1. Cr1 Cs2 Ge3 O9 (space group No. 2): PBE+U cell parameter a 7.243 Å, lattice parameter b 7.245 Å, cell length c 10.46 Å
2. cubic perovskite strontium tin oxide, P = 4 GPa: LDA calculated band gap Eg 1.51 eV; vs measured: SrSnO3 (Pnma) at ambient pressure: optical gap = 4.1 eV (roughly, an indirect gap, at an unstated temperature)
3. ordered Hf0.5Zr0.5O2 (space group No. 166), P = 4.5 GPa: PBEsol V/N 10.5 Å3/atom
4. ordered Al0.5Ga0.5As (space group No. 115), lattice parameters set to AlGaP2 values: TASK calculated band gap Eg 2.20 eV